Computed values

* wet-chemical step in which aqueous OH⁻ breaks the Si-Br bond on post-halogen-etch silicon (modeled as the cluster SiH(SiH3)2-Br), 3 additional explicit water molecules, 1 M etchant, direct pathway without adduct formation: LC-ωPBE-D3(BJ)/SMD//B3LYP-D4 (remark: this method missed its lab check) Gibbs energy of the reactant complex relative to the separated reactants (25 °C) 31.1 kJ/mol, Gibbs energy of the product complex relative to the separated reactants (25 °C) -86.0 kJ/mol
* adsorbate-free Si(100) with buckled Si-Si dimers in a p(2×2) arrangement, Si atom (in SiH3; bonded to 3 H, and to Si of the surface; one of 2 alike) of reacted Si2H6 (split into 2 × SiH3 (on Si)), areal coverage of 0.85 per square nanometer: PBEsol ΔSCF on r2SCAN+rVV10 geometries (remark: its lab check passed, but had no case like this; other products may be lower) core-level Si 2p3/2 binding energy (from the vacuum level of the adsorbate-free surface, calibrated to one measured line) 104.91 eV, core-level Si 2p3/2 binding-energy shift (relative to the substrate's own line) 0.57 eV
* polar orthorhombic (Pca2_1) Hf0.5Zr0.5O2, W on 12.5% of cation sites, compensating cation vacancies on 6.25% of cation sites, mechanically free, single Zr14Hf12W4O64 SQS, monodomain, long axis as 1, polarization as 3, sign of P taken from the fluorite reference: LDA (remark: not checked against measurements) elastic constant C11 183 GPa, elastic constant C22 307 GPa, elastic constant C33 274 GPa, elastic constant C23 105 GPa, elastic constant C13 36 GPa, elastic constant C12 100 GPa
* Al3V in I4/mmm, stoichiometric crystal, D022 structure: r2SCAN + transition-state theory with r2SCAN vibrations (remark: this method missed its lab check on diffusion in compounds; uses lower magnetic states in which it wasn't relaxed; a lower path may exist) Arrhenius activation energy at 300 °C of the net-transport (not tracer) diffusivity of V (along c) 4.44 eV, log10 of the net-transport (not tracer) diffusivity of V in cm²/s at 100 °C (along c) -59.4, log10 of the net-transport (not tracer) diffusivity of V in cm²/s at 300 °C (along c) -38.5, log10 of the net-transport (not tracer) diffusivity of V in cm²/s at 400 °C (along c) -32.7, prefactor of the net-transport (not tracer) diffusivity of V (along c) 3 cm²/s, activation volume of the net-transport (not tracer) diffusivity of V (along c) 1.75 atomic volumes
* gaseous AlMe2(CF3), name: dimethyl(trifluoromethyl)aluminium: r2SCAN-D4//ωB97X-D3(BJ) adiabatic ionization energy 9.13 eV
* reaction PbOCl(g) → PbCl(g) + O(g): CCSD(T)//ωB97X-D3(BJ) (remark: not checked against measurements) bond dissociation energy at 0 K 2.61 eV
* CH3N(C)CHCH adsorbed on the Al/Co termination of CoAl(110): optB88-vdW//rev-vdW-DF2 (remark: the same calculation in rev-vdW-DF2 missed its lab check; the program warned about an electronic state) formation energy (against CH4(g), NH3(g) and H2(g)) 3.87 eV
* gas-phase ion-pair formation e⁻ + TiMeF3 → TiF3⁻ + CH3⁺ + e⁻: CCSD(T)//ωB97X-D3(BJ) (remark: not checked against measurements; spin-contaminated) thermochemical threshold energy at 0 K 11.34 eV
* Si27C18O45H54 model of organosilicate glass (SiCOH) with a methyl-to-silicon ratio of 2:3, reaction Si-CH3 + CH3OH → Si-OCH3 + CH4 of one molecule with one Si-CH3 bond, at a typical Si–C linkage of 1.83 Å, target Si bonded to 3 O and 1 C, leaving C to 3 H and 1 Si, with Si–C–X angles of 108°, 111° and 113°: PBE0-D3(BJ) on r2SCAN+rVV10 geometries (remark: barely checked against measurements; the glass is a bond-switching model; probably about 0.2 eV too low, to judge by coupled cluster on molecules) transition-state energy (relative to the free gas and the empty glass) 1.90 eV, activation barrier (from the molecule's lowest state beside the bond) 1.88 eV
* the gas-phase reaction Sc(dmap)3 + H2O → Sc(OH)(dmap)2 + Hdmap, dmap: 1-dimethylamino-2-propoxo: ωB97M(2)//PBE0-D3(BJ) (remark: not checked against measurements; the saddle lies below the separated products; the reactants first form a complex; the barrier from the reactants' complex may be much higher) activation enthalpy at 298 K (one step, from separated reactants) -21.0 kJ/mol
* a-InGaZnO4 with interstitial O, Fermi energy at the conduction band edge, ½O2 reference, site relaxing to an O–O peroxide dimer in the 0 charge state, with Ga at 1.91 Å and In at 2.13 Å on one end, two In at 2.19 and 2.33 Å on the other: HSE06 (relaxed in HSE06) (remark: a learned potential made the glass; not checked against measurements, and a related check on crystals missed; one site in one model; includes a lasting rearrangement of the glass) formation energy (charge -2) -1.13 eV
* the gas-phase dissociative ionization e⁻ + GeCl(NMe2) → Ge(NMe2) + Cl⁺ + 2 e⁻: CCSD(T)//ωB97X-D3(BJ) (remark: not checked against measurements) thermochemical threshold energy at 0 K 17.06 eV
* amorphous oxide with a metal composition of In:Ga:Zn = 1:1:4, O atom (neighbours Zn at 1.89 Å (which has 3 O), Zn at 2.05 Å (5 O), Zn at 2.06 Å (4 O), Zn at 2.15 Å (4 O); 2.86 Å from the defect) at an O vacancy (charge 0; the missing O was bonded to 4 Zn; nearest metals Zn at 1.7 Å, Zn at 1.8 Å, Zn at 2.0 Å, Zn at 2.1 Å and Zn at 2.8 Å): r2SCAN ΔSCF (remark: not checked against measurements; a learned potential made the glass) core-level O 1s binding-energy shift (relative to its element's mean in the defect-free film) 0.14 eV
* CaSn in Cmcm, #63, lattice parameters ordered b > a > c: PBEsol lattice constant a 4.734 Å, lattice constant b 11.459 Å, lattice constant c 4.326 Å [observed: a = 4.81, b = 11.54, c = 4.35 Å (base-centered orthorhombic Cmcm, single crystal, single-crystal X-ray diffraction, on the paper's own axes)]
* aqueous conversion of [InF2(H2O)4]⁺ (octahedral, singlet) to [InF2(H2O)5]⁺ (pentagonal bipyramidal, singlet), water in the balanced reaction taken as liquid: PBE0-D3(BJ)/SMD//B3LYP-D4 with no outer waters (remark: not checked against measurements; a structure keeps a stray imaginary mode) standard Gibbs energy change at 25 °C 21.5 kJ/mol
* t-ZrO2, gadolinium-on-zirconium substitution: DD-RSH-CAM (remark: this charge state isn't settled) distance from the Gd atom to its nearest neighbour, O (charge +1) 2.20 Å, displacement of the Gd atom from the lattice site (charge +1) 0.06 Å, distance from the Gd atom to its nearest neighbour, O (charge -1) 2.26 Å, displacement of the Gd atom from the lattice site (charge -1) 0.00 Å
* gas-phase dissociative ionization e⁻ + Co(allyl)(CO) → Co(CO) + allyl⁺ + 2 e⁻: r2SCAN-D4//ωB97X-D3(BJ) (remark: not checked against measurements) thermochemical threshold energy at 0 K 11.00 eV
* one Br atom on free-standing monolayer h-BN with a four-atom hole (one N and its three neighbours) whose 6 rim atoms are replaced by O: RPBE-D3(0) on r2SCAN+rVV10 geometries (remark: r2SCAN+rVV10 missed the one such barrier measured; partly strain, at r2SCAN+rVV10's lattice constant) energy relative to the free atom (at the transition state for passing through) 1.68 eV, energy relative to ½ Br2 (at the transition state for passing through) 2.80 eV, energy relative to an adatom on the pristine sheet (at the transition state for passing through) 2.16 eV
* parallel bilayer of BN in Ab Ab stacking, strain: +1% biaxial, stacking order: bottom → top, anions: uppercase: HSE06-D3(BJ) on r2SCAN+rVV10 geometries (remark: not checked against measurements; sensitive to the layer spacing, which this method didn't relax) energy relative to Ab Bc stacking 22.48 meV per unit cell
* gaseous InMe2(OtBu), name: (tert-butoxo)dimethylindium: PBE0-D3(BJ)//ωB97X-D3(BJ) (remark: not checked against measurements; an electronic state is unsure) vertical ionization energy 8.61 eV
* Al dissolved interstitially in low-k organosilicate glass (SiCOH) with two CH3 groups for every three Si, cell average, taking the minimum-energy configuration from each cell: DD-PBE0 on r2SCAN geometries (remark: not checked against measurements; the glass is a bond-switching model) transition level above valence band (+2/+1) 2.71 eV, transition level above valence band (+1/0) 7.08 eV
* the third transition state in the aqueous cleavage of the Si-O bond of Si(OSiH3)2(OH)-OSiH3 (a cluster model of SiO2) by HF with HCl, 3 further explicit waters, etchant at 1 mol/L, its parts already together, associative path; at this point: H transfer: B3LYP-D4/C-PCM (remark: a structure keeps a stray imaginary mode) Si-O distance (bond to the leaving group) 1.867 Å, magnitude of the imaginary frequency 414 cm-1
* reaction Rh(hfac)(CO)2* + O* → Rh(hfac)(CO)* + CO2* on Rh(111), hfac: hexafluoroacetylacetonate: harmonic transition-state theory on optB88-vdW//rev-vdW-DF2 (remark: the same calculation in rev-vdW-DF2 missed its lab check on barriers; the saddle is only one stage's, and another may be higher; DFT didn't follow the whole path) log10 of the forward rate constant in s⁻¹ (200 °C, per site at unit coverages) -1.5, log10 of the forward rate constant in s⁻¹ (300 °C, per site at unit coverages) 1.0, log10 of the forward rate constant in s⁻¹ (400 °C, per site at unit coverages) 2.8, log10 of the backward rate constant in s⁻¹ (300 °C, per site at unit coverages) 7.0
* zinc blende AlN with Yb on 16.7% of the cation sites, stress-free, one quasi-random Al40Yb8N48 cell: r2SCAN+rVV10 mean Bader charge of Al 2.48 e, mean Bader charge of Yb 1.89 e, mean Bader charge of N -2.38 e